DFT results

## Au3In [Pm-3m]
DFT-HSE06 results
volume: 18.4 Å³ per atom
experiment: Au3In (Pmmn): volume = 17.98 Å³/atom (diffraction)

## BaSe3 [C2/m]
rev-vdW-DF2 results
volume: 30.0 Å³ per atom
experiment: BaSe3 (P-421m): volume = 28.15 Å³/atom (diffraction)

## Fe2Ni2Al [R-3m]
SevenNet-0 (machine-learned potential) results
volume: 11.6 Å³ per atom

## Ga2Te5 [I4/m], -2.4% uniaxial deformation along [001]
DFT-r2SCAN results
volume: 32.5 Å³ per atom

## LiInS2 [P3m1]
AM05 results
volume: 20.9 Å³ per atom
experiment: LiInS2 (Pna21): volume = 22.43 Å³/atom (diffraction)

## Zn4Sn3GeN8 [P1]
PET-OMat-S+D3(BJ) (machine-learned potential) results
volume: 13.1 Å³ per atom

## MgTl2SnS4 [I-42m]
DFT-PBEsol results
volume: 24.3 Å³ per atom

## HfAg [P4/nmm]
DFT (LDA) results
volume: 18.0 Å³ per atom

## Ag6InSn [P-6m2]
MACE-MPA-0 (machine-learned potential) results
volume: 19.3 Å³ per atom

## ordered InP0.5As0.5 [C2/m]
DFT-r2SCAN results
volume: 27.4 Å³ per atom

## ordered Cs0.5K1.5AgSb [Pm]
Hartree-Fock results
volume: 43.0 Å³ per atom

## LiScSn2O6 [R3], +2.4% uniaxial deformation along [0001]
r2SCAN+rVV10 results
volume: 11.5 Å³ per atom

## RuPtGaGe [F-43m]
MACE-MPA-0 (machine-learned potential) results
volume: 14.6 Å³ per atom

## cubic CdS [F-43m], +1% uniaxial deformation along [001]
vdW-DF-cx results
volume: 25.0 Å³ per atom
experiment: unstrained CdS (F-43m): volume = 24.81 Å³/atom (diffraction)

## PH2F3 [Cmcm]
optB88-vdW results
volume: 10.9 Å³ per atom

## TiMo3Si2C6 [P3m1], -0.75% uniaxial strain along [0001]
r2SCAN-L results
volume: 12.0 Å³ per atom

## Al3PAs2 [I-4m2], -1% equibiaxial strain in (001)
PET-MAD-S 1.6 (machine-learned potential) results
volume: 21.9 Å³ per atom

## NaGaAs [C2/m], -1% equibiaxial strain in (001)
BEEF-vdW results
volume: 24.1 Å³ per atom

## V2B3 [Cmcm], -2% biaxial strain in the (001) plane
DFT-r2SCAN results
volume: 8.0 Å³ per atom
experiment: unstrained V2B3 (Cmcm): volume = 8.41 Å³/atom (diffraction)

## CoPt3Ni4 [P4/mmm]
DFT-r2SCAN results
volume: 12.5 Å³ per atom

## Hf2ZrSeTe5 [P3m1]
rVV10 results
volume: 30.4 Å³ per atom

## La2SbTe [R3m]
DFT-PBEsol results
volume: 33.5 Å³ per atom

## MoRu2Si [P4/mmm]
AM05 results
volume: 13.2 Å³ per atom

## ordered Mg2Ta0.5Nb0.5N3 [Cm], at a pressure of 7.5 GPa
SevenNet-l3i5 (machine-learned potential) results
volume: 11.9 Å³ per atom